Computed values

crystal; space group; case; theory; remark; result; measured
rhombohedral B6Si; R-3m; -; HISS; without LO-TO splitting; highest zone-center phonon frequency 1051 cm-1; -
monoclinic Ga2Si2O7; C2/m; -; PET-OMAD-S (machine-learned potential); -; elastic Debye temperature 568.7 K; -
monoclinic Ti10CdIn intermetallic; C2/m; -3% [100] uniaxial strain; HSE12; -; calculated band gap 0.00 eV; -
orthorhombic Nb3CuAu2Zn6 intermetallic; Cmmm; -3.6% [010] uniaxial strain; r2SCAN; -; lowest optical phonon at the zone centre (negative if imaginary) 43.04 cm⁻¹; -
trigonal In2Ga2Sb3As; P3m1; +3% equibiaxial strain in (0001); PBEsol; -; "density of states within about 0.2 eV of the Fermi level 0.090 states/eV per atom; energy relative to the unstrained cell 15.79 meV/atom; mean in-plane stress, positive in tension 2.667 GPa"; -
cubic Zr3Pt intermetallic; Pm-3n; -; SCAN+rVV10; -; volume 19.7 Å³/atom; -
triclinic zinc cadmium mercury oxide Zn2Cd3HgO6; P1; -; PBEsol+D3(BJ); doubtful: it includes the strain energy of another functional's geometry; formation energy -1.02 eV/atom; -
monoclinic AuGeAs2; C2/m; +0.75% equibiaxial strain in (010); HSE06; -; volume 20.3 Å³/atom; -
tetragonal BeAg2GeS4; I-4; -; PBEsol; -; formation energy -0.46 eV/atom; -
cubic Nb; Fd-3m; -; PBEsol; -; "density of states within about 0.2 eV of the Fermi level 0.987 states/eV per atom; shear modulus (Hill average) 49.87 GPa; Young's modulus (Hill average) 137.1 GPa; energy relative to the bcc structure 172.1 meV/atom; Poisson's ratio (Hill average) 0.375; longitudinal speed of sound in a polycrystal 5.426 km/s"; "Nb (Im-3m): shear modulus = 37.7 GPa, Poisson's ratio = 0.39 (298 K), longitudinal speed of sound = 5.06 km/s; Nb (bcc, Im-3m): Young's modulus = 104.9 GPa (polycrystal, 298 K)"
monoclinic barium cobalt nickel germanide Ba6CoNi2Ge3; Cm; -; PBEsol; doubtful; largest spin moment on one atom 0.634 μB; -
tetragonal Cd4ZnS4Te; I-4m2; -; HISS; -; calculated band gap 1.63 eV; -
trigonal cesium potassium sodium arsenide CsKNaAs; P-3m1; -; PBEsol; -; volume 35.4 Å³/atom; -
h-BN; -; shear strain of +3.6% between the [11-20] and [0001] directions; G0W0+BSE; -; "binding energy of the lowest direct exciton 0.729 eV; energy of the lowest bright exciton 5.710 eV; refractive index at 589 nm with excitons 2.103"; "unstrained BN (hexagonal (graphite-like), P63/mmc): refractive index = 1.8 (300 K, infrared); unstrained BN (hexagonal, P63/mmc): exciton binding energy = 150 meV (approximate)"
WZ AlAs; -; -2.4% [0001] uniaxial strain; GW (G0W0 from HSE06); -; calculated band gap 2.52 eV; unstrained AlAs (F-43m): band gap = 2.16 eV
trigonal In3Al3PSb5; P3m1; cell parameters taken from In3Al3PAs5; HSE06; -; calculated band gap 0.43 eV; -
tetragonal Lu2PdAg intermetallic; P4/mmm; cell parameters taken from Y2PdAg; r2SCAN; -; lowest optical phonon at the zone centre (negative if imaginary) 57.86 cm⁻¹; -
orthorhombic RhPt3 intermetallic; Pmmm; -; LDA; -; "density of states within about 0.2 eV of the Fermi level 1.889 states/eV per atom; mean Fermi velocity 3.132 10⁵ m/s"; -
cubic La6Al2NO; Fm-3m; -; PET-OMAD-S (machine-learned potential); -; "shear modulus (Hill average) 27.18 GPa; Young's modulus (Hill average) 71.48 GPa; elastic constant C11 121.9 GPa; elastic constant C12 35.73 GPa; elastic constant C44 19.79 GPa; Poisson's ratio (Hill average) 0.315"; -
cubic KLiSeO4; F-43m; -; LAK; -; volume 18.4 Å³/atom; -
rhombohedral Cd5SSe4; R3m; -; PET-OMat-S (machine-learned potential); -; volume 29.1 Å³/atom; -
tetragonal MgY4Ga3 intermetallic; P4/mmm; -; r2SCAN; -; "resistivity from phonons at 300 K (in the basal plane) 36.88 μΩ cm; resistivity from phonons at 300 K (along c) 34.47 μΩ cm; electron-phonon coupling constant λ 0.351; electrons' mean free path at 300 K 6.388 nm"; -
cubic Cd3Te2Cl2; I213; -; PBEsol; without LO-TO splitting; highest zone-center phonon frequency 194 cm-1; -
orthorhombic calcium magnesium bismuth arsenide Ca2MgBiAs; Cmc21; -; PBEsol; without LO-TO splitting; highest zone-center phonon frequency 278 cm-1; -